DFT results

Crystal & Symmetry & Case & Functional & Remark & Result & observed \\
\hline
MgSnP2O8 & C2/m & Si substituting for P, 1 in 6 & hybrid DFT (HSE06) & - & calculated widest gap near the Fermi level 2.849 eV; calculated gap between filled and empty levels 2.272 eV; net spin moment of the cell 1 μB; largest spin moment on one atom 0.700 μB & - \\
Hg3S2F2 & I213 & O substituting for F, 25% O & hybrid DFT (HSE06) & doubtful: the run may have ended in a false, metastable or unconverged electronic or spin state & calculated widest gap near the Fermi level 1.074 eV; calculated gap between filled and empty levels 0.000 eV & - \\
Ga2Ge2O7 & P21/c & In substituting for Ge, 1 in 8 & DD-RSH-CAM & - & calculated widest gap near the Fermi level 5.470 eV; calculated gap between filled and empty levels 5.470 eV; net spin moment of the cell 1 μB; largest spin moment on one atom 0.855 μB & - \\
chalcopyrite CdGeAs2 & I-42d & Sr substituting for Cd, 1 in 8 & optB86b-vdW & doubtful: the k-points may have missed a band edge, or a crossing of bands & calculated widest gap near the Fermi level 0.218 eV; calculated gap between filled and empty levels 0.218 eV & undoped CdGeAs2 (I-42d): band gap 0.53 eV \\
B3Si & Imma, orthorhombic & Mn incorporated on the Si sublattice (site 1 of 2), 1 in 16 & hybrid DFT (HSE06) & - & calculated widest gap near the Fermi level 1.218 eV; calculated gap between filled and empty levels 1.218 eV; net spin moment of the cell 3 μB; largest spin moment on one atom 3.570 μB & undoped B3Si (Imma): band gap 2.0 eV (diffuse reflectance) \\
Ca2SnGeTe4 & P2/m & - & r²SCAN+rVV10 & - & calculated widest gap near the Fermi level 1.313 eV; calculated gap between filled and empty levels 1.313 eV & - \\
LiCd2InTe4 & I-42m, tetragonal & - & hybrid DFT (HSE06) & - & calculated widest gap near the Fermi level 1.903 eV; calculated gap between filled and empty levels 1.903 eV & - \\
K4BaU3O12 & Im-3m, cubic & Pu incorporated on the U sublattice, 1 in 6 & DFT-PBEsol & - & calculated widest gap near the Fermi level 0.586 eV; calculated gap between filled and empty levels 0.309 eV & - \\
KNaNb2O6 & Pm, monoclinic & Li incorporated on the K sublattice, 1 in 4 & DD-RSH-CAM & - & calculated widest gap near the Fermi level 4.200 eV; calculated gap between filled and empty levels 4.200 eV & - \\
wolframite-type NiMoO4 & - & F incorporated on the O sublattice (next to 1 Mo and 2 Ni), 1 in 16 & hybrid DFT (HSE06) & not the ground state & calculated widest gap near the Fermi level 1.764 eV; calculated gap between filled and empty levels 1.263 eV; net spin moment of the cell 7 μB; largest spin moment on one atom 1.746 μB & undoped NiMoO4 (P2/c): band gap 1.7 eV (polycrystal, 295 K, optical reflectance edge) \\
Fr2MoOCl5 & I4mm, tetragonal & neutral Mo self-interstitial, 36-atom cell & SOGGA & doubtful & calculated widest gap near the Fermi level 0.284 eV & - \\
ZrTiGe2O8 & P2, monoclinic & - & hybrid DFT (HSE06) & - & calculated widest gap near the Fermi level 4.386 eV; calculated gap between filled and empty levels 4.386 eV & - \\
Ba2LaRuO6 & P-1, triclinic & Zr incorporated on the La sublattice, 1 in 4 & hybrid DFT (HSE06) & not the ground state & calculated widest gap near the Fermi level 0.358 eV; calculated gap between filled and empty levels 0.292 eV; net spin moment of the cell 11 μB; largest spin moment on one atom 2.166 μB & - \\
In2GaP3 & Cm, monoclinic & Si incorporated on the P sublattice (site 1 of 6), 5.56% Si & r²SCAN+rVV10 & - & calculated widest gap near the Fermi level 1.181 eV; calculated gap between filled and empty levels 0.000 eV & - \\
ZrSn4S7Se3 & P3m1 & neutral S interstitial, 45-atom cell & r²SCAN0 & - & calculated widest gap near the Fermi level 2.112 eV; calculated gap between filled and empty levels 2.112 eV & - \\
MgZn7S5Se3 & P3m1, trigonal & - & DSH & - & calculated widest gap near the Fermi level 3.270 eV; calculated gap between filled and empty levels 3.270 eV & - \\
TlGaF6 & R-3, rhombohedral & Zn incorporated on the Ga sublattice, 1 in 4 & PBEsol+D3(BJ) & - & calculated widest gap near the Fermi level 2.509 eV; calculated gap between filled and empty levels 0.000 eV & - \\
ZnTe & P-3m1, trigonal & - & HSE06+D3(BJ) & - & calculated widest gap near the Fermi level 1.751 eV; calculated gap between filled and empty levels 1.751 eV & ZnTe (sphalerite, F-43m): band gap 2.2 eV \\
K2SrCr2O8 & R-3m, rhombohedral & - & RS-DDH & - & calculated widest gap near the Fermi level 5.686 eV; calculated gap between filled and empty levels 5.686 eV & - \\
Cd5ZnS2Te4 & P1, triclinic & - & optB88-vdW & - & calculated widest gap near the Fermi level 0.520 eV; calculated gap between filled and empty levels 0.520 eV & - \\
stannite-type Cu2CdSiTe4 & - & Zn incorporated on the Cu sublattice, 1 in 8 & hybrid DFT (HSE06) & - & calculated widest gap near the Fermi level 1.076 eV; calculated gap between filled and empty levels 0.000 eV & - \\
ordered GaP0.875As0.125 & R3, rhombohedral & neutral As-on-Ga antisite defect (site 3 of 4), 32-atom cell & DFT (LDA) & - & calculated widest gap near the Fermi level 0.289 eV; calculated gap between filled and empty levels 0.289 eV & - \\
B2PAs & I-42d & Sn substituting for As, 1 in 10 & hybrid DFT (HSE06) & - & calculated widest gap near the Fermi level 1.634 eV; calculated gap between filled and empty levels 0.000 eV & - \\
Bi2Se2Te & - & S substituting for Se (3-fold site) in a sheet, 12.5% S & DFT (r2SCAN) & - & calculated widest gap near the Fermi level 1.227 eV; calculated gap between filled and empty levels 1.227 eV & - \\
Ca2LaRuO6 & R-3, rhombohedral & Ir incorporated on the Ru sublattice, 1 in 4 & B1WC & doubtful & calculated widest gap near the Fermi level 0.664 eV & - \\
CdZn7S6Te2 & Cm, monoclinic & Bi incorporated on the Te sublattice (next to 1 Cd and 3 Zn), 1 in 4 & hybrid DFT (HSE06) & doubtful & calculated widest gap near the Fermi level 0.339 eV & - \\
Ga4Al3As7 & P1, triclinic & neutral As self-interstitial, 42-atom cell & hybrid DFT (HSE06) & - & calculated widest gap near the Fermi level 1.200 eV; calculated gap between filled and empty levels 0.000 eV & - \\
In6GaP7 & P1, triclinic & Se incorporated on the P sublattice (site 2 of 4), 1 in 14 & DFT-PBEsol & - & calculated widest gap near the Fermi level 0.458 eV; calculated gap between filled and empty levels 0.000 eV & - \\
Ga2AlP3 & Cc, monoclinic & neutral Al-on-Ga antisite defect (site 1 of 2), 48-atom cell & DFT-PBEsol & - & calculated widest gap near the Fermi level 1.473 eV; calculated gap between filled and empty levels 1.473 eV & - \\
α-cristobalite SiO2 & P41212 & P substituting for Si, 1 in 16 & hybrid DFT (HSE06) & - & calculated widest gap near the Fermi level 7.232 eV; calculated gap between filled and empty levels 0.000 eV & undoped SiO2 (phase not stated): band gap 9.0 eV (300 K) \\
Na2AgSbBr6 & R3, rhombohedral & neutral Br monovacancy (site 1 of 2), 40-atom cell & hybrid DFT (HSE06) & - & calculated widest gap near the Fermi level 1.581 eV; calculated gap between filled and empty levels 1.581 eV; net spin moment of the cell 1 μB; largest spin moment on one atom 0.444 μB & - \\
InGa2Al2P5 & Cm, monoclinic & neutral P monovacancy (next to 1 Al, 1 Ga and 2 In), 30-atom cell & hybrid DFT (HSE06) & - & calculated widest gap near the Fermi level 1.172 eV; calculated gap between filled and empty levels 0.558 eV; net spin moment of the cell 1 μB; largest spin moment on one atom 0.209 μB & - \\